Simulation summary

MoCrS4 (P-6m2), V_S^× (next to 3 Cr), 24-atom cell, from the pure elements / rVV10 (remark: doubtful) / ΔEf: 2.24 eV
TaWS2Se2 (P3m1), Se_W^×, 24-atom cell / PBE+D3(BJ) / avg. 1NN radial relaxation around the defect (+ outward, − inward): 0.101 Å / maximum atomic displacement in the host lattice: 0.190 Å
Ag3In2BiO6 (C2/m) / SevenNet-0 (machine-learned potential) / V/N: 16.4 Å^3/atom
ZnGaAlO4 (Imma) / HSE06@PBE / theoretical energy band gap: 5.03 eV
Ga2Cu, (110) surface slab, about 10 Å thick, with Pt for the outermost Ga / SCAN / DOS near EF (about ±0.2 eV): 0.457 states/eV per atom
V3Bi2 (R-3m) / DFT (LDA) / formation energy from the elements: 0.16 eV per atom
NaBiAsBr (R3m), two-dimensional crystal, 3 layers / PBE+D3(BJ) / avg. NN distance rNN: 2.777 Å / vertical distance between the top and bottom atoms: 20.07 Å / average spacing between neighboring layers: 7.598 Å
Cd2SSe (P3m1), (11-20) surface, 4.2 Å film / HSE06@PBE / theoretical energy band gap: 3.12 eV
sphalerite-type cadmium selenide / DFT-PBE / formation energy from the elements: -0.62 eV per atom; vs experiment: CdSe (P63mc): formation enthalpy = -32.6 kcal/mol (300 K)
r-boron nitride, V_N^×, 32-atom cell / rev-vdW-DF2 (remark: doubtful) / total spin moment ms of the cell: 0.484 μB / largest local spin magnetic moment μ_spin: 0.045 μB
NbNO (I41md), (110) surface, 9.7 Å film / DFT-PBE / theoretical energy band gap: 1.67 eV; vs experiment: NbNO (P21/c): band gap = 2.1 eV (film)
Mo4Se3STe4, sheet / DFT-PBEsol (remark: doubtful: the cell and its end members may not have kept one structure) / alloy formation energy referenced to the corresponding MoSeTe and MoSTe sheets: -2.085 meV per atom
indium arsenide (InAs), (110) surface slab, about 11 Å thick / DFT (LDA) / E_vac − E_VBM: 4.96 eV
CaPbGe (F-43m) / DFT-PBE / theoretical energy band gap: 0.00 eV
ZnNiTe2 (P-3m1), (10-10) surface, 14.6 Å film / DFT-PBEsol / DOS near EF (about ±0.2 eV): 0.585 states/eV per atom
Cs2SnF6 (P-3m1) / DFT-PBE / ρ: 4.404 g/cc / avg. NN distance rNN: 2.285 Å / lattice parameter along the a axis: 6.451 Å / unit-cell edge length c: 5.214 Å / Cs–neighbour distance averaged over the 12 closest atoms: 3.292 Å
Fe3CoPdNi (Amm2), (010) surface plane, 7.4 Å film / r2SCAN+rVV10 / theoretical energy band gap: 0.00 eV
matlockite-type BaFI, Te_I, 1 in 8 / DFT-PBE (remark: doubtful) / unit-cell edge length c: 8.486 Å
AuCu5Sn6 (P-3m1), In_Sn (site 3 of 3), 5.56% In / PW91 / DOS near EF (about ±0.4 eV): 0.343 states/eV per atom
ordered Cu2MnSi0.5Ge0.5S4 (Pm) / rSCAN (remark: doubtful) / me*: 1.16 m_e
cadmium tin arsenide (CdSnAs2) (R-3m), (11-20) surface plane, 6.0 Å film / rSCAN / DOS near EF (about ±0.2 eV): 0.757 states/eV per atom
Na4Li2MnCl8 (I4/mmm), Na_Li^×, 30-atom cell, from the pure elements / SevenNet-0 (machine-learned potential) / ΔEf: -0.23 eV
wurtzite aluminum phosphide, (10-10) surface plane, 13.5 Å film / DFT (LDA) (remark: doubtful: it includes the strain energy of another functional's geometry) / E_surf: 0.95 J/m2
HfSTe, two-dimensional crystal, under +2% of biaxial strain in its plane / DFT (LDA) (remark: doubtful) / E_vac − E_VBM: 5.04 eV